Computed values

[GW (G₀W₀@PBE)] LaNaOS (P4/nmm): calculated bandgap energy = 4.5 eV
[r²SCAN] PdSn (Pnma), +2% biaxial strain in the (100) plane, other dimensions held: calculated bandgap energy = 0.0 eV; vs measured: unstrained PdSn (B31, Pnma): band gap 0 eV (a metal, no gap)
[GGA-PBEsol] ZnHgTe2 (No. 156), +1.5% biaxial strain in the (0001) plane: calculated bandgap energy = 0.0 eV
[HSE06@PBE] Ge4SSe2Te (No. 6), -0.5% uniaxial strain along [010]: calculated bandgap energy = 0.9 eV
[PBE0@PBE] MoW3O12 (No. 75): calculated bandgap energy = 3.0 eV
[revTPSS] tetragonal rutile SnO2: calculated bandgap energy = 1.0 eV; vs measured: band gap 3.7 eV (rutile, 0 K)
[B3LYP] CrSi2 (P6422): calculated bandgap energy = 1.6 eV; vs measured: band gap 0.3 eV (300 K)
[GGA-PBEsol] Sn3TiO6 (No. 123): calculated bandgap energy = 1.2 eV
[LDA] CoRuMoNb (No. 47), -1.2% biaxial strain in the (001) plane: calculated bandgap energy = 0.0 eV
[GGA-PBEsol] orthorhombic MnCaO3, no spin: calculated bandgap energy = 0.0 eV; vs measured: MnCaO3 (Pnma): optical gap 1.55 eV (at room temperature, from the onset of optical conductivity)
[LDA (VWN)] D023 Al3Hf, +2% biaxial strain in the (110) plane: calculated bandgap energy = 0.0 eV; vs measured: unstrained Al3Hf (I4/mmm): band gap 0 eV (metallic, no gap)
[GGA-PBEsol] Hf2TaCN2 (Pm): calculated bandgap energy = 0.0 eV
[GGA-PBEsol] AlGaCu2S4 (No. 82), on the lattice of Cu2GaAlSe4: calculated bandgap energy = 0.5 eV
[PBE0@PBE] YLaO3 (No. 156), at 2.5 GPa: calculated bandgap energy = 6.6 eV
[rev-vdW-DF2] MoSeS (No. 164), -1.6% biaxial strain in the (0001) plane: calculated bandgap energy = 0.9 eV; vs measured: MoSeS (P3m1): band gap 1.96 eV (film, 1 layer, 13 K, scanning tunnelling spectroscopy)
[HSE06@PBE] ZnSiN2 (R-3m), -1% biaxial strain in the (0001) plane: calculated bandgap energy = 3.6 eV
[GGA-PBE] MgSn3O4 (No. 38): calculated bandgap energy = 0.8 eV
[GGA-PBEsol] SiO2 (No. 227), +3.6% uniaxial strain along [001]: calculated bandgap energy = 5.4 eV; vs measured: unstrained SiO2 (phase not stated): band gap 9.0 eV (300 K)
[GGA-PBEsol] Pb2HfZrO6 (Fm-3m): calculated bandgap energy = 2.4 eV
[HSE06@PBE] GaAl2N3 (Cm), +1% biaxial strain in the (001) plane: calculated bandgap energy = 4.3 eV; vs measured: GaAl2N3 (alloy, P63mc): band gap 4.87 eV (film, optical transmittance and reflectance)
[r2SCAN0] TiSiC2 (No. 115): calculated bandgap energy = 2.6 eV
[GGA-PBEsol] TiSi (No. 65), +2% biaxial strain in the (100) plane: calculated bandgap energy = 0.0 eV; vs measured: unstrained TiSi (Pnma): band gap 0 eV (metallic, no gap)
[MS2] CrCl3, free-standing 2D crystal, +1.5% biaxial strain in its plane: calculated bandgap energy = 3.1 eV
[HSE] W2F5 (No. 123): calculated bandgap energy = 0.0 eV
[HSEsol] YLaSi2O7 (C2), on the lattice of YLuSi2O7: calculated bandgap energy = 6.6 eV
[r²SCAN] Si2CGe (No. 122): calculated bandgap energy = 0.7 eV
[BLYP] TaWAs2 (Pmm2), -1.5% uniaxial strain along [001], other dimensions held: calculated bandgap energy = 0.0 eV
[HSE06@PBE] GeSiO4 (Cmmm): calculated bandgap energy = 4.6 eV
[LDA] WC-type VN (No. 187), +3% uniaxial strain along [1-100], other dimensions held: calculated bandgap energy = 0.0 eV; vs measured: unstrained VN (NaCl type, Fm-3m): band gap 0 eV (a metal, no gap)
[LDA] beta-Zr (No. 229): calculated bandgap energy = 0.0 eV; vs measured: band gap 0 eV (β (bcc), metallic, no gap)
[HSE] CuNaH2S2 (No. 49): calculated bandgap energy = 3.0 eV
[WC] Ni2Sc (No. 227), +1% biaxial strain in the (001) plane: calculated bandgap energy = 0.0 eV